First-principles data

In the lab, unstrained Ge (Fd-3m) shows a volume of 22.63 Å³/atom (diffraction). With GFN1-xTB (tight binding), we obtain for hexagonal-diamond germanium (P63/mmc) (-3% isotropic strain within the (0001) plane) a volume per atom of 23.4 Å^3/atom.
Experimentally, unstrained Cs2HgO2 (I4/mmm) has a volume of 27.46 Å³/atom (diffraction). With DFT-PBE, we obtain for Cs2HgO2 (I4/mmm) (+2% biaxial strain in the (001) plane) a volume per atom of 31.0 Å^3/atom.
Calculations on ScH2Cl (P6/mmm) with DFT-PBE yield a volume per atom of 13.6 Å^3/atom.
With PET-MAD-S 1.6+D3(BJ) (machine-learned potential), we obtain for AgSbNb2O7 (I-4m2) (pressurized to 2.5 GPa) a volume per atom of 13.9 Å^3/atom.
With DFT-PBEsol, we obtain for TaAl12 (Im-3) a volume per atom of 17.0 Å^3/atom.
With PET-MAD-S 1.6 (machine-learned potential), we obtain for In2GaAl3P6 (Cm) a volume per atom of 22.1 Å^3/atom.
When HfO2 (P21/c) at ambient pressure is measured, the volume is 11.53 Å³/atom (diffraction). With SevenNet-l3i5 (machine-learned potential), we obtain for monoclinic hafnium dioxide (P21/c) (pressurized to 7.5 GPa) a volume per atom of 11.2 Å^3/atom.
Calculations on Al3NP2 (P3m1) (+1.5% isotropic strain within the (0001) plane) with SevenNet-l3i5+D3(BJ) (machine-learned potential) yield a volume per atom of 16.6 Å^3/atom.
Experiment gives Cu2O (Pn-3m) a volume of 12.96 Å³/atom (diffraction). With DFT (LDA), we obtain for cuprite (dicopper oxide) a volume per atom of 12.4 Å^3/atom.
With DFT (LDA), we obtain for AlB2As3 (P-3m1) a volume per atom of 15.8 Å^3/atom.
With SevenNet-l3i5 (machine-learned potential), we obtain for Ca5OS4 (I4/mmm) a volume per atom of 21.7 Å^3/atom.
Calculations on MgCdZn2O4 (P3m1) (+2.25% isotropic strain within the (0001) plane) with DFT-PBE yield a volume per atom of 13.7 Å^3/atom.
Calculations on Pt3Al7 (Im-3m) with DFT (LDA) yield a volume per atom of 16.4 Å^3/atom.
With RPBE, we obtain for WMoN (P2/m) a volume per atom of 12.3 Å^3/atom.
With BLYP, we obtain for zincblende tin carbide (uniaxial [110] strain of +0.8%) a volume per atom of 17.9 Å^3/atom.
Calculations on CdSnO2 (P4/nmm) with DFT (LDA) yield a volume per atom of 14.9 Å^3/atom.
With DFT-PBE, we obtain for SrSnNbTiO6 (F-43m) a volume per atom of 12.8 Å^3/atom.
Calculations on Hg2CdTe3 (Imm2) with DFT-PBE yield a volume per atom of 36.7 Å^3/atom.
Measurements on WN (P-6m2) find a volume of 10.23 Å³/atom (diffraction). With r²SCAN+SOC, we obtain for tungsten mononitride (P63mc) a volume per atom of 11.7 Å^3/atom.
Calculations on Li4SnSiAs4 (Amm2) with DFT-PBEsol yield a volume per atom of 20.6 Å^3/atom.
Calculations on In5GaN6 (P3m1) (uniaxial [0001] strain of -0.5%) with PET-MAD-S 1.6 (machine-learned potential) yield a volume per atom of 14.8 Å^3/atom.
With DFT-PBEsol, we obtain for Y2PCl3 (P4/mmm) a volume per atom of 26.1 Å^3/atom.
With PET-MAD-S 1.6+D3(BJ) (machine-learned potential), we obtain for InAlSb2 (I-42d) (+2% isotropic strain within the (001) plane) a volume per atom of 32.1 Å^3/atom.
Calculations on Pd2GeSi (Pmc21) with DFT-PBE yield a volume per atom of 15.8 Å^3/atom.
Calculations on Cd2SSe (P3m1) (uniaxial [0001] strain of +1.5%) with Stillinger-Weber (force field) yield a volume per atom of 26.5 Å^3/atom.
Calculations on CdZn3Se4 (Amm2) with MACE-MPA-0 (machine-learned potential) yield a volume per atom of 25.3 Å^3/atom.
With MACE-MPA-0 (machine-learned potential), we obtain for CrMn2Te3 (C2/m) a volume per atom of 23.6 Å^3/atom.
With MACE-MPA-0 (machine-learned potential), we obtain for TiBiAl2O6 (R3) a volume per atom of 10.7 Å^3/atom.
Calculations on SnSi7 (P-43m) with AM05 yield a volume per atom of 21.7 Å^3/atom.
With DFT-PBE, we obtain for AuCuSn8 (C222) (remark: doubtful: the k-mesh, or the interpolation on it, may be too coarse) a volume per atom of 25.5 Å^3/atom.
With EAM (force field), we obtain for CoAgCuPd (P3m1) a volume per atom of 15.6 Å^3/atom.
With MACE-MPA-0 (machine-learned potential), we obtain for Mn2Fe2N (Pmma) (uniaxial [010] strain of +1.5%) a volume per atom of 10.5 Å^3/atom.